WCo3 in Pm-3m / DFT-PBE / calculated band gap: 0.00 eV
CsBaI3(001) in Pnma, d_slab = 10.1 Å / DFT-r2SCAN / electron affinity: 1.61 eV
Ag2Cu2Al in I4mm / DFT-PBEsol / electronic DOS in a window of about ±0.4 eV centered on the Fermi energy: 0.267 states/eV per atom
Nb3VN4(11-20) in P-6m2, d_slab = 5.8 Å / DFT-PBEsol / WF: 3.93 eV
LaNiBN in P4/nmm, sulfur on the nitrogen site (S(N)), dopant: S, 12.5% / DFT-r2SCAN / electronic DOS in a window of about ±0.4 eV centered on the Fermi energy: 0.415 states/eV per atom
Cr2Si2TeS5, 2D slab / WC (remark: not the ground state; doubtful: it includes the strain energy of another functional's geometry) / mixing energy relative to isostructural CrSiTe3 and CrSiS3 sheets: 14.64 meV per atom
Na4LiF5 in R-3m, neutral Li-on-Na antisite (site 2 of 2), 30-atom cell / DFT-PBEsol / mean outward NN displacement Δr around the defect: -0.157 Å / largest displacement of a host atom: 0.206 Å
LaYAl2O6 in R32, neutral Al vacancy, 40-atom cell, from the pure elements / DFT-PBEsol (remark: doubtful: it includes the strain energy of another functional's geometry) / ΔE_f: 11.99 eV
Tl6TaNbSe8 in P-43m / DFT-r2SCAN / electron effective mass m*: 1.20 mₑ
VTiSi2(010) in Cmmm, d_slab = 8.4 Å / DFT (LDA) / WF: 4.17 eV
B2 ruthenium aluminide in Pm-3m / DFT-PBE / unit cell dimension a: 3.004 Å / volumetric mass density: 7.846 g/cc / average distance from each atom to its closest neighbor: 2.601 Å / shortest nearest-neighbor distance: 2.601 Å [measured: a = 2.992 Å (diffraction), density 7.87 g/cm³ (CsCl type (B2), theoretical density)]
MnP-type nickel monosilicide(001) in Pnma, d_slab = 5.6 Å / DFT-PBE / average distance from each atom to its closest neighbor: 2.257 Å / slab thickness between the outermost nuclei: 4.222 Å / shortest nearest-neighbor distance: 2.241 Å
dinickel boride(101) in I4/mcm, d_slab = 8.0 Å / PBE+rVV10L (remark: doubtful: it includes the strain energy of another functional's geometry) / surface energy per unit area: 2.62 J m-2
In5P2As3 in Cm, neutral arsenic vacancy (V(As)) (site 1 of 3), simulation box of 30 atoms / DFT (LDA) / calculated HOMO-LUMO gap: 0.000 eV
Ru, (10-10) film, about 7 Å thick, with Pt for the outermost Ru / DFT-PBEsol (remark: doubtful) / electronic DOS in a window of about ±0.2 eV centered on the Fermi energy: 1.162 states/eV per atom
rock-salt titanium nitride in Fm-3m / PW91 / electronic DOS in a window of about ±0.2 eV centered on the Fermi energy: 0.411 states/eV per atom / average v_F: 7.193 10⁵ m/s